Computed values

| Formula | Space group | Case | Functional | Remark | Result |
|---|---|---|---|---|---|
| La3Ni2O8Sr | Amm2, orthorhombic | - | r2SCAN+U | - | volume 13 Å³ per atom |
| Fe5Pt3 | I4/mmm, tetragonal | - | r2SCAN meta-GGA | - | density 13.22 g/cm³; energy above competing phases 43 meV/atom; cohesive energy 5.28 eV/atom; states at Fermi level 0.86 per eV per atom |
| MgZrSe3 | P63/mmc | - | r2SCAN+rVV10 | - | magnetic moment 0.0 μB per atom |
| O6TiVZr | Pmn2_1, orthorhombic | - | r2SCAN+U | - | volume 10 Å³ per atom |
| Lu2MoO5 | C2/m, monoclinic | - | r2SCAN meta-GGA | - | volume 13 Å³ per atom |
| VSbO4 | I41md | start: HSE06 | DFT (HSE06) | - | band gap of the HSE06 run from which G0W0 starts 1.79 eV |
| B2MnW2 (310) surface | P4/mbm, tetragonal | - | r2SCAN meta-GGA | - | surface energy 3.4 J/m² |
| BiCoO6Y | P312, trigonal | - | r2SCAN+U+rVV10 | - | largest atomic moment 0.96 μB; magnetisation 0.00 T; lead of parallel spins over the best other order -6 meV per magnetic atom |
| InMgN3Zr | Imm2, orthorhombic | - | r2SCAN meta-GGA | - | volume 12 Å³ per atom |
| Se5Ti2 | P2_1/m, monoclinic | - | r2SCAN+rVV10 | - | volume 22 Å³ per atom |
| Ti2V4CoGa3 | R-3m | pH: 7 | a Pourbaix diagram (r2SCAN, with tabulated energies of ions and oxides) | - | driving force to decompose in water at pH 7 and 1.23 V 6.46 eV per atom; share of its atoms other than O and H that dissolve or leave as gas at pH 7 and 1.23 V 40 %; volume of the solids with oxygen that it turns into at pH 7 and 1.23 V, over its own 1.2 |
| H6SiSr | C2/c, monoclinic | - | r2SCAN meta-GGA | - | mean energy to give off all its H2 0.38 eV per molecule; mass that it can give off as H2 4.97 % |
| Fe11Si5 | Pm-3m, cubic | - | r2SCAN meta-GGA | - | formation energy -0.2 eV per atom |
| F6TiW | P-1, triclinic | - | r2SCAN meta-GGA | - | density 5.19 g/cm³; energy above competing phases 179 meV/atom; cohesive energy 5.17 eV/atom |
| O6RuSi2 | C2, monoclinic | - | r2SCAN meta-GGA | - | density 3.30 g/cm³; energy above competing phases 324 meV/atom; cohesive energy 5.72 eV/atom |
| CrO6Pt2Ti | C2/m, monoclinic | - | r2SCAN+U | - | volume 11 Å³ per atom |
| scheelite DyO4V | - | - | r2SCAN meta-GGA | - | density 6.53 g/cm³; energy above competing phases 23 meV/atom |
| GdV | P-3m1 | - | r2SCAN meta-GGA | the magnetic order is undecided | largest atomic moment 7.58 μB; magnetisation 1.85 T; size of the spin polarisation at Fermi level 5 %; lead of parallel spins over the best other order 1 meV per magnetic atom |
| BFeSe3 | P-1, triclinic | - | r2SCAN+rVV10 | - | volume 25 Å³ per atom |
| Ge3MoO6 | C2221 | - | r2SCAN+U | - | density 4.57 g/cm³; energy above competing phases 176 meV/atom |
| Be6SiC4 | P-4m2 | - | diffusion Monte Carlo on cohesion (with LDA's fixed nodes, against r2SCAN) | - | correction by diffusion Monte Carlo to the cohesive energy -0.26 eV per atom |
| Mg7Ga4 | P-6m2 | - | r2SCAN meta-GGA | - | energy given off on taking up N2 4.27 eV per molecule; mass that the first step takes up as N2 6.2 % |
| Cu4S6Ti3 | P2_1/m, monoclinic | - | r2SCAN meta-GGA | the magnetic order is undecided | largest atomic moment 0.99 μB; magnetisation 0.07 T; size of the spin polarisation at Fermi level 40 %; lead of parallel spins over the best other order 0.0 meV per magnetic atom |
| chalcopyrite As2SnZn (001) surface | I-42d, tetragonal | - | r2SCAN+rVV10 | - | surface energy 0.9 J/m² |
| AlMgS4Sc | Pnma, orthorhombic | NM calculation | r2SCAN+rVV10 | - | formation energy -1.7 eV per atom |
| Ba3GaN4Ti | Cmcm, orthorhombic | - | r2SCAN meta-GGA | - | density 4.83 g/cm³; energy above competing phases 141 meV/atom; cohesive energy 4.58 eV/atom; states at Fermi level 0.10 per eV per atom |
| Al2MgSe4 | P-3m1, trigonal | - | r2SCAN+rVV10 | - | shear modulus 21 GPa; Young's modulus 52 GPa |
| BaO6SrVW (02-27) surface | R-3, rhombohedral | - | r2SCAN meta-GGA | - | surface energy 1.1 J/m² |
| YFeScCrN4 | Cmmm | - | r2SCAN meta-GGA | - | density 5.74 g/cm³; energy above competing phases 45 meV/atom; cohesive energy 5.68 eV/atom; states at Fermi level 0.02 per eV per atom |
| B23Ba3BeLi3 | P4mm, tetragonal | - | r2SCAN meta-GGA | - | bulk modulus 135 GPa |
| MnSiTeTh | Pmmn, orthorhombic | - | r2SCAN+rVV10 | - | largest atomic moment 3.73 μB; magnetisation 0.00 T; size of the spin polarisation at Fermi level 0.00 %; lead of parallel spins over the best other order -124.3 meV per magnetic atom |
| HgIn3LiSb4 | P-43m, cubic | - | r2SCAN+rVV10 | - | density 6.10 g/cm³; energy above competing phases 31 meV/atom; cohesive energy 2.59 eV/atom; states at Fermi level 0.00 per eV per atom |